Simulation summary

[WC] FePt2Ni in P4/mmm: volume = 13.2 Å³/atom
[PBE] Pt4SiGe3 in Pm, at 6 GPa: volume = 16.0 Å³/atom
[r²SCAN+rVV10] SnGeSe2 in Pmn21: volume = 25.3 Å³/atom
[PBEsol] WC-type VN in P-6m2: volume = 8.4 Å³/atom; vs lab value: VN (Fm-3m): volume = 8.77 Å³/atom (diffraction)
[PBE] tetragonal PbTiO3: volume = 14.1 Å³/atom; vs lab value: volume = 12.67 Å³/atom (158 K, diffraction)
[PBEsol] Sr2ZrRuO6 in I4/m: volume = 12.8 Å³/atom
[PET-OMat-S (machine-learned potential)] EuSrVO4 in I4mm, +1% [100] uniaxial strain: volume = 13.6 Å³/atom
[PET-OMat-S (machine-learned potential)] ZrO2 in P4_2/nmc, +1% [110] uniaxial strain: volume = 11.6 Å³/atom; vs lab value: unstrained ZrO2 (P42/nmc): volume = 11.13 Å³/atom (diffraction)
[LDA] orthorhombic GeS: volume = 18.9 Å³/atom; vs lab value: volume = 20.48 Å³/atom (diffraction)
[PET-MAD-S 1.6 (machine-learned potential)] AgAsF4 in Cmmm: volume = 15.9 Å³/atom
[PBEsol] ilmenite-type CaSnO3: volume = 13.4 Å³/atom; vs lab value: volume = 13.29 Å³/atom (diffraction)
[PET-OMAD-S (machine-learned potential)] HgSiBi2 in P3m1, under an applied pressure of 1.5 GPa: volume = 32.7 Å³/atom
[rev-vdW-DF2] SnWS2Se2 in P3m1: volume = 22.0 Å³/atom
[optB88-vdW] PtCoCu2 in R3m: volume = 12.9 Å³/atom
[PBEsol] Ge3Si3N8 in P-6, (0001)-plane biaxial strain: +3%: volume = 11.9 Å³/atom
[LDA] CoNi2B3 in C2/m, under an applied pressure of 6 GPa: volume = 7.4 Å³/atom